Computed values

| formula | space group | system | method | remark | result | measured |
|---|---|---|---|---|---|---|
| Pd₂CuZn₅ | #139 | - | MACE-MPA-0 (machine-learned potential) | - | lowest zone-centre optic mode frequency (negative when imaginary) 55.75 cm-1 | - |
| SiGe | P-6m2 | +3.6% shear strain between [0001] and [11-20] | PET-OMat-S (machine-learned potential) | without LO-TO splitting | ω_max(Γ) 447 cm-1 | Si0.5Ge0.5 (diamond-type random alloy, Fd-3m): highest zone-centre phonon = 490 cm⁻¹ (film, 300 K, Raman scattering) |
| Ag₄Zn₂InGa | #65 | +1.5% uniaxial strain parallel to [001] | PET-MAD-S 1.6 (machine-learned potential) | without LO-TO splitting | ω_max(Γ) 168 cm-1 | - |
| In3Al2SbS6 | C2/m | - | HSE06 hybrid DFT | - | mean atomic volume 22.0 Å3/atom | - |
| Ta₇W | #65 | - | r2SCAN meta-GGA | without LO-TO splitting | ω_max(Γ) 176 cm-1 | - |
| MgCdSc₈Zr₂ | #139 | (110) plane strained biaxially by +1.6%, remaining dimensions unchanged | DFT-LDA | - | mean density of states in a window of roughly ±0.4 eV centred on EF 1.516 states/eV per atom | - |
| Ca2CoPt3 | R-3m | - | r²SCAN+SOC | not the ground state | computed band gap 0.00 eV | - |
| orthorhombic antimony(III) sulfide | - | - | HSE06+D3(BJ) | - | mean atomic volume 23.0 Å3/atom | volume = 24.36 Å³/atom (diffraction) |
| LiMgPtSb | #216 | - | r2SCAN meta-GGA | without LO-TO splitting | ω_max(Γ) 320 cm-1 | - |
| IrRu | #59 | - | BEEF-vdW | doubtful | average electron speed at the Fermi level 5.518 10⁵ m/s | - |
| PdPt₂Bi₂ | #166 | (0001)-plane biaxial strain: -1% | DFT (PBEsol) | without LO-TO splitting | ω_max(Γ) 162 cm-1 | - |
| LaZnAsN | #160 | - | r2SCAN meta-GGA | - | electrical resistivity at 300 K 73.3 μΩ-cm | - |
| LiAg₂SbS₄ | #82 | -1% uniaxial strain parallel to [110] | PET-OMat-S (machine-learned potential) | without LO-TO splitting | ω_max(Γ) 343 cm-1 | - |
| NaCuSe | #194 | - | OFR2 | doubtful: the gap is so narrow that the bands may be inverted | me* 0.06 m_e | - |
| In₄N₃P | #121 | - | SCAN | doubtful: it includes the strain energy of another functional's geometry | E_f -0.05 eV atom⁻¹ | - |
| BaInBi | P3m1 | - | DFT (PBEsol) | - | lowest zone-centre optic mode frequency (negative when imaginary) 79.58 cm-1 | - |
| lanthanum tantalate | #36 | - | DFT (PBEsol) | - | computed band gap 3.38 eV | - |
| Sc2Pd2ZnAu | Amm2 | - | r2SCAN meta-GGA | - | lowest zone-centre optic mode frequency (negative when imaginary) 34.53 cm-1 | - |
| Cs₃TeO₄F | #215 | (111) plane strained biaxially by +3%, remaining dimensions unchanged | r2SCAN meta-GGA | - | total energy per atom referenced to zero strain 7.316 meV per atom; avg. in-plane stress (+ = tension) 1.363 GPa | - |
| RbIrS₂ | #166 | - | vdW-DF-cx | - | E_f -0.88 eV atom⁻¹ | - |
| calcium ferrite-type strontium indate | - | (001)-plane biaxial strain: -1.6% | PBE0 | - | computed lowest direct band-gap energy E_dir 4.387 eV | unstrained SrIn2O4 (tunnel structure, Pnma): band gap = 3.6 eV |
| Cd₂Hg₂STe₃ | #25 | - | Stillinger-Weber (force field) | - | bulk modulus K 47 GPa | - |
| Cu₂SnSb | #160 | - | vdW-DF-cx | - | mean density of states in a window of roughly ±0.2 eV centred on EF 0.413 states/eV per atom; average electron speed at the Fermi level 9.302 10⁵ m/s | - |
| Nb₃Pd₂ | #139 | (001)-plane biaxial strain: -3% | TPSS | - | mean density of states in a window of roughly ±0.2 eV centred on EF 0.735 states/eV per atom | - |
| TaNiCo₄ | #216 | - | r²SCAN+rVV10 | - | magnetization M 1.03 Bohr magnetons per atom | - |
| ZrRhAs | #216 | - | PET-OMat-S (machine-learned potential) | - | shear modulus (VRH average) 55.59 GPa; Hill Young's modulus EH 147.7 GPa; elastic stiffness coefficient c11 198.6 GPa; elastic stiffness coefficient c12 115.9 GPa; elastic stiffness coefficient c44 67.78 GPa; ν_VRH 0.328 | - |
| ordered Sn₀.₄Ge₀.₂Si₀.₄ | #166 | - | GFN1-xTB (tight binding) | - | mean atomic volume 26.2 Å3/atom | - |
| B3PAsSb | Cm | -1.6% uniaxial strain along [100] | r2SCAN meta-GGA | - | lattice parameter along the a axis 11.20 angstrom; lattice parameter b 3.429 angstrom; length of lattice vector c 4.865 angstrom; volumetric mass density 5.099 g/cm^3; average nearest-neighbour interatomic distance 2.018 angstrom; smallest first-neighbour distance of antimony 2.210 angstrom | - |
| CdY₂SiO₆ | #148 | - | r2SCAN meta-GGA | - | lowest zone-centre optic mode frequency (negative when imaginary) 132.7 cm-1; direction-averaged optical dielectric constant 4.082; directionally averaged long-wavelength refractive index 2.021; ne − no -0.101 | - |
| RbCrTeS | Cm | - | PBEsol+DMFT | - | maximum PM-phase persistent d-shell moment 3.305 Bohr magnetons; largest unscreened (instantaneous) d-shell local moment 3.499 Bohr magnetons | - |
| CsBrF₂ | #58 | - | DFT-LDA | - | mh* (harmonic average over directions) 2.468 m_e | - |
| ordered Mg₀.₅Zn₀.₅O | #187 | external pressure of 3 GPa | HSE06@PBE | - | computed lowest direct band-gap energy E_dir 3.933 eV | Mg0.5Zn0.5O (alloy, P63mc): band gap = 4.5 eV (film) |